Computed values

CsBC4N4 (space group C2/c, monoclinic)
functional: BEEF-vdW
computed widest band gap in the vicinity of the Fermi level: 6.410 eV
computed energy gap between occupied and unoccupied states: 6.410 eV

BaCu2GeSe4 (space group P3121), Pb substituting for Cu, 1 in 6
functional: TASK
computed widest band gap in the vicinity of the Fermi level: 0.553 eV
computed energy gap between occupied and unoccupied states: 0.000 eV
experiment: undoped BaCu2GeSe4 (P3121): band gap 1.88 eV (powder)

BiGaIr2Nb2 (space group Fdd2, orthorhombic), iron-on-iridium substitution (FeIr), 1-in-8 replacement
functional: HISS
computed widest band gap in the vicinity of the Fermi level: 0.244 eV
computed energy gap between occupied and unoccupied states: 0.244 eV
cell spin magnetic moment: 1 Bohr magnetons
max. atomic spin moment ms: 2.410 Bohr magnetons

WCa2O5 (space group C2, monoclinic)
functional: HISS
computed widest band gap in the vicinity of the Fermi level: 5.923 eV
computed energy gap between occupied and unoccupied states: 5.923 eV

In3AlP3Sb (space group Pm), Bi substituting for Sb, 1 in 4
functional: HSE06
computed widest band gap in the vicinity of the Fermi level: 0.410 eV
computed energy gap between occupied and unoccupied states: 0.410 eV

ordered ZrS1.75Se0.25 (space group P3m1, trigonal), tantalum-on-zirconium substitution (TaZr) (site 2 of 4), 1-in-12 replacement
functional: PBEsol0
remark: doubtful
computed widest band gap in the vicinity of the Fermi level: 0.645 eV
cell spin magnetic moment: 0.500 Bohr magnetons
max. atomic spin moment ms: 0.141 Bohr magnetons

Ag3CuO2 (space group R-3m), F substituting for O, 1 in 8
functional: r2SCAN
computed widest band gap in the vicinity of the Fermi level: 0.265 eV
computed energy gap between occupied and unoccupied states: 0.000 eV

PbBa2B6O12 (space group R-3, rhombohedral), neutral barium vacancy (VBa), simulation box of 42 atoms
functional: HSE06
computed widest band gap in the vicinity of the Fermi level: 3.449 eV
computed energy gap between occupied and unoccupied states: 3.449 eV

ordered W0.75Mo0.25Se1.25Te0.75 (space group P1, triclinic), neutral selenium vacancy (VSe) (site 2 of 5), simulation box of 24 atoms
functional: TASK
computed widest band gap in the vicinity of the Fermi level: 0.613 eV
computed energy gap between occupied and unoccupied states: 0.613 eV

GeTe, selenium-on-tellurium substitution (SeTe) in a sheet, with 25% selenium
functional: HISS+SOC
computed widest band gap in the vicinity of the Fermi level: 2.430 eV
computed energy gap between occupied and unoccupied states: 2.430 eV

SrLaAsS (space group R3m)
functional: PBEsol+D3(BJ)
computed widest band gap in the vicinity of the Fermi level: 0.648 eV
computed energy gap between occupied and unoccupied states: 0.648 eV

rhombohedral MoS2, selenium-on-molybdenum substitution (SeMo), 1-in-12 replacement
functional: r2SCAN+D3(BJ)-ATM
computed widest band gap in the vicinity of the Fermi level: 0.419 eV
computed energy gap between occupied and unoccupied states: 0.419 eV

ordered Mg0.5Hg0.25Zn0.25Te (space group P-4m2, tetragonal), gallium-on-zinc substitution (GaZn), 1-in-4 replacement
functional: LDA
remark: doubtful
computed widest band gap in the vicinity of the Fermi level: 0.509 eV

β-TiAl2O5
functional: DD-RSH-CAM
computed widest band gap in the vicinity of the Fermi level: 6.696 eV
computed energy gap between occupied and unoccupied states: 6.696 eV

Be2H3BO5 (space group P1, triclinic), neutral oxygen vacancy (VO) (site 2 of 5), simulation box of 33 atoms
functional: MS2
computed widest band gap in the vicinity of the Fermi level: 4.871 eV
computed energy gap between occupied and unoccupied states: 4.871 eV

SiO2 (space group P1), Se substituting for O (site 8 of 8), 1 in 40
functional: HSE06
computed widest band gap in the vicinity of the Fermi level: 5.668 eV
computed energy gap between occupied and unoccupied states: 5.668 eV
experiment: undoped SiO2 (phase not stated): band gap 9.0 eV (indirect)

orthorhombic SiSe2, ruthenium-on-silicon substitution (RuSi), 1-in-12 replacement
functional: rVV10
remark: doubtful
computed widest band gap in the vicinity of the Fermi level: 0.386 eV
experiment: undoped SiSe2 (phase not stated): band gap 2.4 eV

CuLi6B4O10 (space group P1, triclinic), neutral lithium vacancy (VLi) (site 6 of 6), simulation box of 42 atoms
functional: r2SCAN
computed widest band gap in the vicinity of the Fermi level: 2.747 eV
computed energy gap between occupied and unoccupied states: 0.731 eV

AlGaBAs3 (space group Cm, monoclinic), silicon-on-arsenic substitution (SiAs) (site 1 of 3), 1-in-18 replacement
functional: r2SCAN
computed widest band gap in the vicinity of the Fermi level: 0.735 eV
computed energy gap between occupied and unoccupied states: 0.000 eV

Al2Ga5Sb7 (space group R3m, rhombohedral)
functional: HSE12
computed widest band gap in the vicinity of the Fermi level: 1.199 eV
computed energy gap between occupied and unoccupied states: 1.199 eV

ZnO2 (space group Pa-3)
functional: DD-r2SCANH
computed widest band gap in the vicinity of the Fermi level: 5.875 eV
computed energy gap between occupied and unoccupied states: 5.875 eV
experiment: ZnO2 (Pa-3): band gap 4.6 eV (nanostructure, optical absorption)

beta-MoMgO4 (space group C2/m, monoclinic), chromium-on-magnesium substitution (CrMg) (site 1 of 2), 1-in-4 replacement
functional: HSE06
remark: doubtful
computed widest band gap in the vicinity of the Fermi level: 1.956 eV
experiment: undoped MoMgO4 (C2/m): band gap 4.97 eV (single crystal, optical absorption edge)

GaCd2AgTe4 (space group I-42m, tetragonal), zinc-on-gallium substitution (ZnGa), 1-in-4 replacement
functional: HSE06
computed widest band gap in the vicinity of the Fermi level: 1.362 eV
computed energy gap between occupied and unoccupied states: 0.000 eV

InSiTe3 (space group P-31m), Be substituting for Si, 1 in 6
functional: HSE06+D3(BJ)
computed widest band gap in the vicinity of the Fermi level: 0.513 eV
computed energy gap between occupied and unoccupied states: 0.000 eV